| Compound | Space group | Case | expt. | Theory | Result |
|---|---|---|---|---|---|
| V₉TlGe₂ | No. 47 | - | - | DFT-PBE | lattice constant a 4.828 Å; lattice constant b 4.861 Å; lattice constant c 14.56 Å |
| Ba₂CeZrO₆ | No. 123 | uniaxial [110] strain of +2.4% | - | DFT-PBEsol | lattice constant a 6.152 Å; lattice constant c 4.275 Å; density 6.180 g/cm³; mean distance to the nearest neighbour 2.295 Å; shortest distance from Ba to its first shell of neighbours 3.028 Å; longest distance from Ba to its first shell of neighbours 3.076 Å |
| PtNi₅Al₂ | No. 166 | at 4 GPa | - | DFT-PBE | lattice constant a 4.053 Å; lattice constant c 20.03 Å; density 9.488 g/cm³; mean distance to the nearest neighbour 2.422 Å; shortest distance from Ni to its first shell of neighbours 2.363 Å; longest distance from Ni to its first shell of neighbours 3.045 Å |
| GaP | - | at 4 GPa | GaP (F-43m) at ambient pressure: a = 5.45 Å (300 K); GaP (zincblende, F-43m) at ambient pressure: density 4.129 g/cm³ | DFT-PBE | lattice constant a 5.420 Å; density 4.201 g/cm³; mean distance to the nearest neighbour 2.347 Å; mean distance from the P site to its 4 nearest neighbours 2.347 Å |
| theta-CuGa₂ | No. 123 | uniaxial [110] strain of +1% | unstrained CuGa2 (tetragonal, P4/mmm): a = 2.83, c = 5.84 Å (3-atom cell) | DFT-PBE | lattice constant a 2.870 Å; lattice constant c 5.854 Å; density 6.993 g/cm³; mean distance to the nearest neighbour 2.562 Å; shortest distance from Ga to its first shell of neighbours 2.536 Å; longest distance from Ga to its first shell of neighbours 2.870 Å |
| Ir | - | at 10 GPa | Ir (fcc, Fm-3m) at ambient pressure: a = 3.84 Å (298 K), density 22.42 g/cm³ (293 K) | DFT-r2SCAN | lattice constant a 3.822 Å; density 22.87 g/cm³; mean distance to the nearest neighbour 2.702 Å; shortest distance from Ir to its first shell of neighbours 2.702 Å; longest distance from Ir to its first shell of neighbours 2.702 Å; change in volume -2.456 % |
| MgZnSe₂ | No. 156 | uniaxial [11-20] strain of +1.5% | - | DFT-PBE | lattice constant a 4.143 Å; lattice constant c 6.765 Å; density 4.047 g/cm³; mean distance to the nearest neighbour 2.513 Å; shortest distance from Zn to its first shell of neighbours 2.487 Å; longest distance from Zn to its first shell of neighbours 2.536 Å |
| MgZnTe₂ | No. 156 | +0.8% biaxial strain parallel to (0001) | - | DFT-PBEsol | lattice constant a 4.436 Å; lattice constant c 7.261 Å; density 4.629 g/cm³; mean distance to the nearest neighbour 2.679 Å; shortest distance from Te to its first shell of neighbours 2.638 Å; longest distance from Te to its first shell of neighbours 2.800 Å |
| Ti₄InAlC₂ | No. 187 | - | - | DFT-PBE | lattice constant a 3.106 Å; lattice constant c 13.96 Å; density 5.089 g/cm³; mean distance to the nearest neighbour 2.328 Å |
| Sn₂Ge₄Se₃Te₃ | No. 8 | - | - | DFT-PBEsol | lattice constant a 7.130 Å; lattice constant b 12.50 Å; lattice constant c 7.328 Å; density 6.167 g/cm³; mean distance to the nearest neighbour 2.734 Å; β of the conventional cell 108.9 ° |
| AgCu₂Al | No. 160 | - | - | DFT-r2SCAN | lattice constant a 4.250 Å; lattice constant c 20.94 Å; density 7.966 g/cm³; mean distance to the nearest neighbour 2.536 Å |
| Y2InN3 | P-3m1 | -1% uniaxial strain along [0001] | - | DFT (LDA) | lattice constant a 3.387 Å; lattice constant c 16.12 Å; density 6.939 g/cm³; mean distance to the nearest neighbour 2.367 Å; shortest distance from Y to its first shell of neighbours 2.352 Å; longest distance from Y to its first shell of neighbours 2.401 Å |
| Cs2PtC2 | P-3m1 | +3% uniaxial strain along [0001] | unstrained Cs2PtC2 (P-3m1): a = 5.63, c = 5.229 Å (diffraction) | DFT-PBEsol | lattice constant a 5.568 Å; lattice constant c 5.354 Å; density 5.601 g/cm³; mean distance to the nearest neighbour 2.230 Å; shortest distance from Cs to its first shell of neighbours 3.273 Å; longest distance from Cs to its first shell of neighbours 3.734 Å |
| MnPO₄ | No. 63 | +2% biaxial strain parallel to (001) | unstrained MnPO4 (purpurite, Pnma): density 3.4 g/cm³ | DFT-PBE | lattice constant a 5.394 Å; lattice constant b 7.960 Å; lattice constant c 6.422 Å; density 3.611 g/cm³; mean distance to the nearest neighbour 1.609 Å; shortest distance from P to its first shell of neighbours 1.543 Å |
| E-phase TiNiSi | - | +3% biaxial strain parallel to (100) | TiNiSi (Pnma): a = 6.148, b = 3.67, c = 7.017 Å (diffraction, on the paper's own axes) | DFT-PBE | lattice constant a 6.024 Å; lattice constant b 3.774 Å; lattice constant c 7.241 Å; density 5.433 g/cm³; mean distance to the nearest neighbour 2.425 Å; shortest distance from Ni to its first shell of neighbours 2.333 Å |
| ZrTiSi₂ | No. 26 | uniaxial [001] strain of +1% | - | DFT-r2SCAN | lattice constant a 3.704 Å; lattice constant b 5.160 Å; lattice constant c 6.863 Å; density 4.944 g/cm³; mean distance to the nearest neighbour 2.540 Å; shortest distance from Ti to its first shell of neighbours 2.669 Å |
| Ho₃Fe₄Ga₂Si₂ | No. 71 | - | - | DFT-PBE | lattice constant a 4.241 Å; lattice constant b 6.533 Å; lattice constant c 13.46 Å |
| TaNb₃O₈ | No. 12 | at 5 GPa | - | DFT-PBEsol | lattice constant a 9.809 Å; lattice constant b 5.721 Å; lattice constant c 4.894 Å; density 7.106 g/cm³; mean distance to the nearest neighbour 1.995 Å; shortest distance from O to its first shell of neighbours 1.987 Å |
| Dy₅Fe₂Rh₁₂C₁₀ | No. 69 | - | - | DFT-PBE | lattice constant a 5.304 Å; lattice constant b 9.080 Å; lattice constant c 30.70 Å |
| NbRh | No. 51 | - | a = 4.51, b = 2.813, c = 4.808 Å (diffraction, on the paper's own axes) | DFT-r2SCAN | lattice constant a 4.579 Å; lattice constant b 2.811 Å; lattice constant c 4.888 Å; density 10.34 g/cm³; mean distance to the nearest neighbour 2.742 Å |
| RbBiV2O7 | Pmc21 | - | - | PBE+U | lattice constant a 11.03 Å; lattice constant b 5.221 Å; lattice constant c 5.314 Å |
| CoNiAl₂ | No. 123 | +3% biaxial strain parallel to (001) | - | DFT-PBEsol | lattice constant a 2.912 Å; lattice constant c 5.539 Å; density 6.067 g/cm³; mean distance to the nearest neighbour 2.476 Å; shortest distance from Ni to its first shell of neighbours 2.493 Å; longest distance from Ni to its first shell of neighbours 2.493 Å |
| YScInN₃ | No. 44 | - | - | DFT-PBEsol | lattice constant a 3.310 Å; lattice constant b 4.694 Å; lattice constant c 9.823 Å; density 6.325 g/cm³; mean distance to the nearest neighbour 2.286 Å |
| Nb₄MoN₅ | No. 166 | at 5 GPa | - | DFT-PBEsol | lattice constant a 3.083 Å; lattice constant c 37.29 Å; density 8.726 g/cm³; mean distance to the nearest neighbour 2.165 Å; shortest distance from N to its first shell of neighbours 2.153 Å; longest distance from N to its first shell of neighbours 2.190 Å |